With GFN1-xTB (tight binding), we obtain for Br2 Cl1 Cu2 Hg1 I1 (space group #1) a B0 of 19 GPa.
Calculations on wurtzite gallium(III) phosphide (space group #186) with r2SCAN yield a B0 of 88 GPa. Experiment gives GaP (zinc blende, F-43m) a bulk modulus of 87.5 GPa (single crystal, single-crystal XRD in diamond anvil cell).